Simulation summary

Within DFT-PBE, MoNi (P4/mmm) is found to have a volume of 13.4 Å^3/atom.
Within DFT-HSE06, Cd4MgSe5 (I-4m2) is found to have a calculated lowest direct bandgap of 1.847 eV.
Within DFT-PBEsol, 4H-SiC is found to have a volume of 10.5 Å^3/atom. In experiments on SiC (R3m), the volume is 10.35 Å³/atom (diffraction).
Sr2PVO6 (P4/mmm) was studied in MACE-MPA-0 (machine-learned potential), where its volume equals 11.5 Å^3/atom.